{"formula": "stannic selenide", "sg": "P-3m1", "case": "on the lattice of SnS2", "observed": "unstrained SnSe2 (CdI2 type (C6), P-3m1): smallest direct gap 1.62 eV (direct transition, optical absorption)", "xc": "HSE06", "calculated lowest direct bandgap [eV]": 1.845}
{"formula": "LiNbO3-type zinc metatitanate", "observed": "ZnTiO3 (R-3): band gap 3.1 eV", "xc": "HSE06", "calculated lowest direct bandgap [eV]": 4.506}
{"formula": "BaPbHf2O6", "sg": "Cm", "xc": "HSE06@PBE", "calculated lowest direct bandgap [eV]": 5.149}
{"formula": "Al4PAs3", "sg": "Pmm2", "case": "on the lattice of Ga4PAs3", "xc": "PBEsol", "calculated lowest direct bandgap [eV]": 1.262}
{"formula": "diamond (carbon)", "observed": "smallest direct gap 7.12 eV (diamond, single crystal, 133 K, reflectance)", "xc": "HSE06@PBE", "calculated lowest direct bandgap [eV]": 6.903}
{"formula": "zinc tin trioxide", "sg": "R3c", "observed": "band gap 3.4 eV", "xc": "PBE0@PBE", "calculated lowest direct bandgap [eV]": 3.498}
{"formula": "Hf2GeSiO8", "sg": "Cmm2", "xc": "HSE06@PBE", "calculated lowest direct bandgap [eV]": 4.392}
{"formula": "HfPtS2Se2", "sg": "P2/m", "xc": "PBE+D3(BJ)", "calculated lowest direct bandgap [eV]": 0.661}
{"formula": "Cd2HgZnSe4", "sg": "Cm", "case": "-2% biaxial strain in the (001) plane", "xc": "PBE", "remark": "doubtful: the gap is so narrow that the bands may be crossed or inverted", "calculated lowest direct bandgap [eV]": 0.096}
{"formula": "Pb3ZrSn2O9", "sg": "Cm", "xc": "HSEsol", "calculated lowest direct bandgap [eV]": 4.133}
{"formula": "ZrAsBr", "case": "sheet, -1.2% uniaxial strain in its plane, at right angles to a shortest lattice vector", "xc": "PW91", "calculated lowest direct bandgap [eV]": 1.675}
{"formula": "InGa2Al2Sb5", "sg": "Imm2", "case": "+2% biaxial strain in the (100) plane, other dimensions held", "xc": "SCAN", "remark": "doubtful: the gap is so narrow that the bands may be crossed or inverted", "calculated lowest direct bandgap [eV]": 0.133}
{"formula": "LuBiAl2O6", "sg": "P4/mmm", "xc": "rSCAN", "calculated lowest direct bandgap [eV]": 3.672}
{"formula": "betaII-trilithium vanadate", "case": "+1.6% uniaxial strain along [010], other dimensions held", "observed": "unstrained Li3VO4 (Pmn21): optical gap 3.87 eV (single crystal, UV-visible transmission edge)", "xc": "PBE", "calculated lowest direct bandgap [eV]": 3.959}
{"formula": "NaSnN", "sg": "P6_3mc", "case": "-3% uniaxial strain along [0001], other dimensions held", "xc": "PBEsol", "calculated lowest direct bandgap [eV]": 1.393}
{"formula": "Sc3BN4", "sg": "Pm", "xc": "optB86b-vdW", "calculated lowest direct bandgap [eV]": 0.968}